{"formula": "monoclinic GeN8Si3Sn2", "sg": "No. 12", "case": "Si-site Al (Al_Si) (6-fold site), 1 out of 6", "xc": "r2SCAN+D3(BJ)", "substitutional energy [eV]": 0.1}
{"formula": "LaZn3N3", "sg": "P63/mmc", "case": "neutral La vacancy, 42-atom cell, from the pure elements", "xc": "SevenNet-0 (machine-learned potential)", "E_f [eV]": 5.0}
{"formula": "rhombohedral Br3InSn(11-20)", "sg": "No. 148", "case": "t_film = 7.8 Å", "xc": "WC", "ionization potential [eV]": 5.2}
{"formula": "Nb2VAu", "sg": "P4/mmm", "xc": "MACE-MPA-0 (machine-learned potential)", "arithmetic mean of the Voigt and Reuss shear moduli [GPa]": 36.91, "E_VRH [GPa]": 102.0, "elastic stiffness constant C11 [GPa]": 189.9, "elastic stiffness constant C12 [GPa]": 145.3, "elastic stiffness constant C13 [GPa]": 116.6, "elastic stiffness constant C33 [GPa]": 174.8}
{"formula": "inverse Heusler CoFe2Ge", "case": "Ge-site Al (Al_Ge), 1 out of 8", "xc": "DFT (PBEsol)", "near-Fermi-level density of states (DOS, window half-width ≈ 0.4 eV) [states/eV per atom]": 0.640, "degree of spin polarisation around E_F [%]": 1.91, "net spin magnetisation per cell [μ_B]": 39.31, "largest on-site spin moment [μ_B]": 2.674}
{"formula": "α-tin", "case": "substitutional Re atom, sublattice concentration 1/32", "xc": "AM05", "remark": "doubtful", "near-Fermi-level density of states (DOS, window half-width ≈ 0.4 eV) [states/eV per atom]": 0.261}
{"formula": "Mg2Sc6CO", "sg": "Fm-3m", "case": "Zn substituting for Mg, 1 in 6", "xc": "DFT (PBEsol)", "substitutional energy [eV]": -0.7}
{"formula": "Sr2TiAlO6", "sg": "Fm-3m", "case": "La substituting for Sr, 1 in 8", "xc": "DFT (r2SCAN)", "near-Fermi-level density of states (DOS, window half-width ≈ 0.4 eV) [states/eV per atom]": 0.399}
{"formula": "tetragonal CoRu4Ta2Ti3(110)", "sg": "No. 99", "case": "t_film = 8.6 Å", "xc": "DFT (PBEsol)", "surface energy γ [J m-2]": 2.5}
{"formula": "tetragonal Cr2HgO4", "sg": "No. 141", "xc": "DFT (PBEsol)", "largest on-site spin moment [μ_B]": 2.321, "expt.": "Cr2HgO4 (Fd-3m): ordered moment = 1.74 μB (for Cr, assuming a single magnetic phase, at a low temperature, by neutron diffraction, on a polycrystal)"}
{"formula": "tetragonal Co4Ge6Mg(001)", "sg": "No. 121", "case": "t_film = 8.6 Å", "xc": "vdW-DF3-opt2", "remark": "doubtful", "work function φ [eV]": 5.1}
{"formula": "monoclinic AlGaP2", "sg": "No. 12", "case": "P-site As (As_P) (next to 2 Al, 1 Ga and 1 P), 1 out of 16", "xc": "rev-vdW-DF2", "remark": "doubtful: it includes the strain energy of another functional's geometry", "substitutional energy [eV]": 0.3}
{"formula": "Sn2PbTeO4Br2", "sg": "Amm2", "xc": "hybrid DFT (HSE06)", "formation energy [eV per atom]": -1.0}
{"formula": "orthorhombic OZr2", "sg": "No. 58", "xc": "hybrid DFT (HSE06)", "cell volume per atom [Å³ per atom]": 16}
{"formula": "triclinic S6Ta3Te2W", "sg": "No. 1", "case": "neutral vacancy on the S sublattice (V_S) (site 4 of 6), 24-atom simulation cell", "xc": "r2SCAN+D3(BJ)", "near-Fermi-level density of states (DOS, window half-width ≈ 0.4 eV) [states/eV per atom]": 0.476}
{"formula": "Co2Cu5", "sg": "C2/m", "xc": "PET-OMat-S (machine-learned potential)", "compression modulus [GPa]": 156}
{"formula": "α-O3SiSr", "sg": "No. 15", "case": "Sr-site Ba (Ba_Sr) (site 1 of 2), 1 out of 6", "xc": "WC", "remark": "doubtful: it includes the strain energy of another functional's geometry", "substitutional energy [eV]": 0.3}
{"formula": "tetragonal Al5Co2CuRu2(101)", "sg": "No. 123", "case": "t_film = 11.6 Å", "xc": "hybrid DFT (HSE06)", "work function φ [eV]": 3.9}
{"formula": "cubic BaCuSi", "sg": "No. 198", "case": "neutral Si antisite on the Cu site (Si_Cu), 24-atom simulation cell", "xc": "DFT (PBEsol)", "near-Fermi-level density of states (DOS, window half-width ≈ 0.4 eV) [states/eV per atom]": 0.542}
{"formula": "In2B3N5", "sg": "Cm", "case": "neutral N vacancy (site 5 of 5), 30-atom cell", "xc": "hybrid DFT (HSE06)", "calculated largest energy gap near the Fermi level [eV]": 0.727, "calculated electronic gap between occupied and empty levels [eV]": 0.727, "net spin magnetisation per cell [μ_B]": 1, "largest on-site spin moment [μ_B]": 0.306}
{"formula": "tetragonal PdPt6Ru", "sg": "No. 123", "case": "Pd-site Co (Co_Pd), 1 out of 4", "xc": "DFT (r2SCAN)", "degree of spin polarisation around E_F [%]": -2.15, "largest on-site spin moment [μ_B]": 2.280}
{"formula": "triclinic Cu7NiZn4", "sg": "No. 2", "case": "neutral vacancy on the Cu sublattice (V_Cu) (next to 6 Cu and 6 Zn), 24-atom simulation cell", "xc": "DFT (r2SCAN)", "mean outward relaxation of the nearest neighbours around the defect [angstrom]": -0.018, "greatest distance moved by any host atom [angstrom]": 0.090}
{"formula": "orthorhombic AlGa2InSb4", "sg": "No. 38", "case": "neutral Al antisite on the Ga site (Al_Ga), 32-atom simulation cell", "xc": "DFT (r2SCAN)", "mean outward relaxation of the nearest neighbours around the defect [angstrom]": 0.009, "greatest distance moved by any host atom [angstrom]": 0.013}
{"formula": "KTeOF3", "sg": "P21", "xc": "hybrid DFT (HSE06)", "calculated largest energy gap near the Fermi level [eV]": 5.982, "calculated electronic gap between occupied and empty levels [eV]": 5.982}
{"formula": "γ2-Mn5Al8", "sg": "R3m", "xc": "PBEsol+DMFT", "largest local d moment surviving at long times in the paramagnet [μ_B]": 2.315, "maximum instantaneous local moment of a d shell [μ_B]": 2.853}
{"formula": "Ca3V2O8", "sg": "C2/m", "case": "Co substituting for V, 1 in 8", "xc": "hybrid DFT (HSE06)", "calculated largest energy gap near the Fermi level [eV]": 2.467, "calculated electronic gap between occupied and empty levels [eV]": 2.467, "net spin magnetisation per cell [μ_B]": 4, "largest on-site spin moment [μ_B]": 2.476, "expt.": "undoped Ca3V2O8 (R3c): optical gap = 3.5 eV (fundamental absorption boundary, optical absorption)"}
{"formula": "monoclinic AgGaSSe", "sg": "No. 7", "xc": "AK13", "conduction-band effective mass [m_0]": 0.25}
{"formula": "Ca2CrSbO6", "sg": "P21/c", "xc": "MACE-MPA-0 (machine-learned potential)", "wavenumber of the lowest-lying optical phonon at the Brillouin zone centre (negative if imaginary) [1/cm]": 109.3}
{"formula": "SrCa3Zn8", "sg": "P3m1", "case": "neutral Zn vacancy (site 4 of 4), 36-atom cell", "xc": "r2SCAN+SOC", "near-Fermi-level density of states (DOS, window half-width ≈ 0.4 eV) [states/eV per atom]": 0.450}
{"formula": "ilmenite-type O3SiZn", "case": "Si-site Fe (Fe_Si), 1 out of 8", "xc": "mBJ", "net spin magnetisation per cell [μ_B]": 2, "largest on-site spin moment [μ_B]": 1.704}
{"formula": "orthorhombic CoFe5MnNi", "sg": "No. 71", "case": "neutral vacancy on the Ni sublattice (V_Ni), 32-atom cell, chemical potentials of the pure elements", "xc": "r2SCAN+rVV10", "remark": "doubtful: it includes the strain energy of another functional's geometry", "E_f [eV]": 2.2}
{"formula": "monoclinic FeSc4Te(001)", "sg": "No. 15", "case": "t_film = 10.1 Å", "xc": "optPBE-vdW", "calculated band gap E_g [eV]": 0.0}